First-principles data

## tetragonal ZrCuInBi(100) [P4/nmm], 4.2 Å film
PET-OMat-S (machine-learned potential) results
γ_surf: 0.56 J/m2

## orthorhombic Ti2CN [Pmm2], oxygen substitutional on carbon, 25% O
r2SCAN results
unit cell dimension a: 2.697 Å
unit cell dimension b: 2.946 Å
length of lattice vector c: 5.111 Å
average bond length at the dopant site (6 nearest neighbors): 2.227 Å
relative change in volume per atom: -1.036 %

## BiSb3Se2Te4, sheet
PBE results
remark: doubtful
hole effective mass mh* harmonically averaged over directions: 0.762 m_e

## rutile MoO2
PBE results
unit cell dimension a: 4.670 Å
length of lattice vector c: 3.201 Å
experimental value: a = 4.847, c = 2.814 Å (diffraction)

## rutile-type SiO2(110), 8.9 Å film
PBEsol results
electron affinity (EA): 4.17 eV
experimental value: SiO2 (amorphous): electron affinity 0.9 eV (298 K)

## α-GeSe [Pnma], isolated sheet, 2 layers
rev-vdW-DF2 results
remark: doubtful
average electron effective mass: 0.17 m_e

## orthorhombic PdPtGeSi(100) [Pmn21], 3.6 Å film
PBEsol results
γ_surf: 1.22 J/m2

## MnP-type NiGe
LDA results
N(E) within ~0.2 eV of EF: 0.331 states/eV per atom

## Cr3Si-type Mo3Os, neutral oxygen interstitial, 32-atom cell, Os-rich
r2SCAN+D3(BJ)-ATM results
defect formation energy: -0.17 eV

## Ge2TeSe, sheet
HSE03 results
remark: doubtful: it includes the strain energy of another functional's geometry
alloy formation energy referenced to the corresponding GeTe and GeSe sheets: 7.987 meV/atom

## tetragonal KNi2S2(101) [I4/mmm], 3.7 Å film
r2SCAN results
remark: doubtful: it includes the strain energy of another functional's geometry
γ_surf: 0.36 J/m2

## beta-Si3N4 [P63/m], (0001) surface, 4.4 Å film
HSE06 results
electron affinity (EA): 4.10 eV
experimental value: Si3N4 (amorphous): electron affinity 2.1 eV

## orthorhombic ordered W0.25Mo0.75(010) [Cmmm], 6.7 Å film
PET-MAD-S 1.6 (machine-learned potential) results
γ_surf: 3.14 J/m2

## NaTl-type LiZn [Fd-3m]
PBE results
unit cell dimension a: 6.168 Å
density: 4.093 g/cm^3
average distance from each atom to its closest neighbor: 2.671 Å
shortest interatomic distance d_min: 2.671 Å
experimental value: a = 6.222 Å (NaTl type (B32))

## rhombohedral MoIr(10-10) [R-3m], 4.7 Å film
PBEsol results
γ_surf: 2.93 J/m2

## LiGaO2 [Pna21], (100) surface, 8.1 Å film
PBEsol results
calculated lowest direct bandgap: 2.013 eV
experimental value: bulk LiGaO2 (orthorhombic, Pna21): band gap 5.6 eV

## cubic CuPt3Al12 [Im-3m]
PET-OMat-S (machine-learned potential) results
volume per atom: 15.1 Å³/atom

## monoclinic ordered Sn0.5Ge0.5Bi2Te4 [C2/m]
vdW-DF-C09 results
average electron effective mass: 0.12 m_e

## trigonal FePtNi [P3m1]
PET-OMat-S (machine-learned potential) results
remark: without LO-TO splitting
highest phonon wavenumber at q = 0 (without LO–TO splitting): 278 cm⁻¹

## monoclinic HgZnSeSO8 [Pm]
HSE06 results
calculated band gap Eg: 3.60 eV

## β1-NiZn(110), 5.8 Å film
vdW-DF2 results
calculated band gap Eg: 0.00 eV

## rhombohedral GeSb2Te4 [R3m]
vdW-DF-cx results
volume per atom: 30.4 Å³/atom

## orthorhombic SnO [Pmn21], isolated sheet, 3 layers
LDA results
ionization potential (IP): 5.23 eV
experimental value: SnO (P4/nmm): ionisation energy 4.65 eV (film, p-type, measured in air, photoelectron spectroscopy in air)

## monoclinic YNbO4(001) [P2/c], 13.1 Å film
revPBE results
electron affinity (EA): 3.66 eV